Calculated properties

With DFT (PBEsol), we obtain for Mg3Cd2Se5 (space group R-3m) a computed band gap E_g of 0.72 eV.

Calculations on Mg4HgO5 (space group I4/m) with HSE06 hybrid DFT yield a computed band gap E_g of 2.14 eV.

Experimentally, unstrained InGaZnO4 (R-3m) has a band gap of 3.27 eV (powder, optical gap). Calculations on InGaZnO4 (IGZO) (space group R3m) (-3% isotropic strain within the (0001) plane) with r²SCAN0 yield a computed band gap E_g of 4.05 eV.

With r2SCAN meta-GGA, we obtain for VSe (vanadium monoselenide) (space group P6_3/mmc) (-1% axial strain in the [0001] direction) (remark: not the ground state) a computed band gap E_g of 0.00 eV.

Calculations on Ag2SnSe2Te (space group Cmc2_1) with HSE06 hybrid DFT yield a computed band gap E_g of 0.83 eV.

With DFT (PBEsol), we obtain for SrPbF6 (strontium hexafluoroplumbate) (space group Fm-3m) a computed band gap E_g of 3.84 eV.

Calculations on Ca3Sn (space group Pm-3m) with DFT-LDA yield a computed band gap E_g of 0.00 eV.

Calculations on Ag2CaPbBr6 (space group R3) with HSE06 hybrid DFT yield a computed band gap E_g of 3.81 eV.

Calculations on ZrSn2S2Se4 (space group P3m1) with vdW-DF yield a computed band gap E_g of 0.51 eV.

Experiment gives GeS2 (phase not stated) a band gap of 3.4 eV. With LDA (VWN), we obtain for GeS2 (germanium disulfide) (space group Pna2_1) a computed band gap E_g of 2.26 eV.

With vdW-DF3-opt2, we obtain for NaBO2 (sodium metaborate) (space group Cmc2_1) (-3% axial strain in the [010] direction) a computed band gap E_g of 3.93 eV.

Calculations on RuPb (space group Pm-3m) (on the lattice of RuSn) with DFT (PBEsol) yield a computed band gap E_g of 0.00 eV.

As measured, BiSBr (Pnma) has an optical gap of 1.96 eV (optical absorption). With HSE06+D3(BJ), we obtain for BiSBr (bismuth sulfobromide) (space group P6_3mc) a computed band gap E_g of 2.34 eV.

With SCAN+rVV10, we obtain for CaCrMnP2 (space group I-4m2) (+3% isotropic strain within the (100) plane) a computed band gap E_g of 0.00 eV.

With MS2, we obtain for Ti2MoAu (space group Fm-3m) a computed band gap E_g of 0.00 eV.

With DFT (PBEsol), we obtain for HfPtCuSi2 (space group I-4m2) a computed band gap E_g of 0.00 eV.

Calculations on Ga5AlN2P4 (space group P3m1) with HISS yield a computed band gap E_g of 0.34 eV.

Calculations on K2NaInI4 (space group P2/m) with HSE06 hybrid DFT yield a computed band gap E_g of 3.48 eV.

With DFT (PBEsol), we obtain for YSc5AlN7 (space group R3m) (-1% axial strain in the [1-100] direction) a computed band gap E_g of 0.00 eV.

Calculations on In2Ga4AsP3BiSb (space group C2) with HISS (remark: doubtful) yield a computed band gap E_g of 0.72 eV.

Calculations on VInSbF6 (space group P3) with HSE12s yield a computed band gap E_g of 3.03 eV.

With r2SCAN meta-GGA, we obtain for HfTi2S5Se (space group P3m1) (on the lattice of HfZr2S5Se) a computed band gap E_g of 0.26 eV.

With HSE06 hybrid DFT, we obtain for GeSi4C5 (space group Imm2) (in the SnSi4C5 lattice) a computed band gap E_g of 2.22 eV.

Calculations on NbCu5 (space group F-43m) (external pressure of 6 GPa) with optB86b-vdW yield a computed band gap E_g of 0.00 eV.

With LDA (VWN), we obtain for LaCl2Br (space group R-3m) a computed band gap E_g of 2.73 eV.

Calculations on Pb3Sn3S2Se4 (space group P-3m1) (+2.25% axial strain in the [1-100] direction) with HISS+SOC yield a computed band gap E_g of 0.00 eV.

In the lab, Bi2O3 (P21/c) shows a band gap of 2.8 eV (approximate). With HSE06 hybrid DFT, we obtain for ε-bismuth oxide a computed band gap E_g of 3.20 eV.

With DFT-LDA, we obtain for Ga4Se3S (space group P63mc) (+2.4% biaxial strain in the (0001) plane, other dimensions held) a computed band gap E_g of 0.47 eV.

With DFT (PBEsol), we obtain for RuCuNiAl3 (space group P3m1) a computed band gap E_g of 0.00 eV.

Calculations on Na2AgAsTe4 (space group I-4) with DSH yield a computed band gap E_g of 1.08 eV.

Calculations on Al2SSe2 (space group Cc) (-1% isotropic strain within the (010) plane) with DFT (PBEsol) yield a computed band gap E_g of 2.54 eV.

With SCAN0, we obtain for Na2SnF6 (sodium hexafluorostannate) (space group P-31m) a computed band gap E_g of 8.98 eV.